First-principles data

Task: estimate the r2SCAN result for tetragonal yttrium uranium nitride YU$_4$N$_5$ (P4/nmm) (treated as non-magnetic).
Answer: density 12.97 g/cm³, cohesive energy 6.47 eV/atom and states at Fermi level 2.162 per eV per atom

Q: What does r2SCAN+U give for tetragonal sodium chromium oxide Na$_3$CrO$_4$ (I$\bar{4}$2m)?
A: The volume is 14.6 Å³ per atom.

Q: What does PBE give for trigonal BaBePH (P3m1)?
A: The magnetic moment is 0.00 μB per atom.

Q: What does r2SCAN+U give for orthorhombic potassium nickel oxide KNiO$_2$ (Pmmn)?
A: The volume is 14.0 Å³ per atom.

Task: estimate the PBE result for LaW2Os2B4 (P-4).
Answer: formation energy -0.28 eV per atom

Task: estimate the r2SCAN result for ScRh3B (P63/mmc) (remark: the magnetic order is undecided).
Answer: largest atomic moment 0.07 μB, magnetisation 0.03 T, size of the spin polarisation at Fermi level 0.0 % and lead of parallel spins over the best other order 0.0 meV per magnetic atom

Q: What does r2SCAN+D3 give for GdBi3O4Cl4 (Pmm2)?
A: The calculated band gap is 3.23 eV.

Task: estimate the r2SCAN+rVV10 result for orthorhombic lithium strontium lutetium telluride LiSrLuTe$_3$ (Cmcm).
Answer: magnetic moment 0.00 μB per atom

Q: What does r2SCAN give for CsSnI3 (Cmcm)?
A: The formation energy is -1.06 eV per atom.

Q: What does PBE give for CsCl-type LaTe?
A: The largest atomic moment is 0.25 μB, the magnetisation is 0.09 T, the size of the spin polarisation at Fermi level is 9 % and the lead of parallel spins over the best other order is 14.9 meV per magnetic atom.

Q: What does r2SCAN+rVV10 give for K2IrCl6 (Fm-3m)?
A: The density is 3.62 g/cm³, the energy above competing phases is -66 meV/atom, the cohesive energy is 3.41 eV/atom and the states at Fermi level is 0.56 per eV per atom.

Q: What does r2SCAN+rVV10 give for tetragonal Ba-Al compound BaAl$_4$ (I4/mmm)?
A: The volume is 23.4 Å³ per atom.

Q: What does r2SCAN+rVV10 give for monoclinic Rb$_2$LaSbSe$_4$ (Cm)?
A: The magnetic moment is 0.00 μB per atom.

Q: What does r2SCAN give for monoclinic RuSi$_2$P$_4$ (Cm)?
A: The formation energy is -0.42 eV per atom.

Q: What does PBE give for cubic lithium nickel silicide LiNiSi$_2$ (Fm$\bar{3}$m)?
A: The formation energy is -0.16 eV per atom.

Q: What does PBE+U give for CoF3 (C2/c)?
A: The largest atomic moment is 3.00 μB, the magnetisation is 0.00 T and the lead of parallel spins over the best other order is -173 meV per magnetic atom.
In experiments on CoF3 (rhombohedral VF3 type, R-3c), the ordered moment is 4.4 μB (for Co, neutron diffraction).

Task: estimate the r2SCAN result for tetragonal hafnium oxide HfO$_2$ (I4/mmm).
Answer: calculated band gap 5.21 eV
When HfO2 (phase not stated) is measured, the band gap is 5.6 eV (approximate, gate dielectric).

Task: estimate the r2SCAN result for tetragonal nickel germanide NiGe (P4/nmm).
Answer: volume 13.0 Å³ per atom
When NiGe (Pnma) is measured, the volume is 13.40 Å³/atom (diffraction).

Q: What does r2SCAN give for monoclinic yttrium hafnium niobium oxide YHfNbO$_6$ (Pc)?
A: The formation energy is -3.53 eV per atom.

Task: estimate the r2SCAN result for rhombohedral titanium vanadium oxide TiVO$_3$ (R3c).
Answer: density 4.77 g/cm³ and cohesive energy 6.56 eV/atom

Q: What does r2SCAN+D4 give for monoclinic SiHF$_3$ (P2$_1$/c)?
A: The calculated band gap is 8.87 eV.

Task: estimate the r2SCAN result for tetragonal CsV$_2$Se$_2$F (P4/mmm).
Answer: spin polarisation of a current along its best direction 0.0 %, largest altermagnetic splitting 0.00 eV, mean altermagnetic splitting 0.000 eV and lead of the best altermagnetic order over the best other -0.3 meV per magnetic atom

Task: estimate the PBE result for InSiTe3 (R-3).
Answer: formation energy -0.22 eV per atom

Task: estimate the r2SCAN result for DyRh3IrPb (R3m).
Answer: volume 17.5 Å³ per atom

Q: What does PBEsol give for hexagonal Sm-Cd compound SmCd$_3$ (P6$_3$/mmc)?
A: The volume is 23.1 Å³ per atom.

Q: What does r2SCAN+U+rVV10 give for monoclinic cobalt vanadium oxide CoVO$_4$ (C2/m)?
A: The volume is 10.5 Å³ per atom.

Task: estimate the r2SCAN result for triclinic lithium copper oxide Li$_5$CuO$_4$ (P$\bar{1}$) (treated as non-magnetic).
Answer: formation energy -1.71 eV per atom

Q: What does an optimally tuned hybrid with spin-orbit coupling give for monoclinic lithium bismuth oxide Li$_{11}$BiO$_8$ (C2/m)?
A: The calculated band gap is 4.80 eV.

Q: What does r2SCAN+rVV10 give for rhombohedral K$_2$Sc$_2$GeTe$_5$ (R3m)?
A: The formation energy is -1.18 eV per atom.

Q: What does r2SCAN give for trigonal Fe-Co-Al compound FeCoAl (P$\bar{3}$m1)?
A: The density is 6.68 g/cm³, the energy above competing phases is 87 meV/atom, the cohesive energy is 4.61 eV/atom and the states at Fermi level is 0.58 per eV per atom.

Task: estimate the PBE result for orthorhombic gadolinium nickel silicide GdNiSi$_3$ (Cmmm).
Answer: shear modulus 84 GPa and Young's modulus 204 GPa

Task: estimate the HSE06 result for Ac3AgSnS7 (P21).
Answer: calculated least direct gap 2.05 eV, density 5.90 g/cm³ and energy above competing phases 109 meV/atom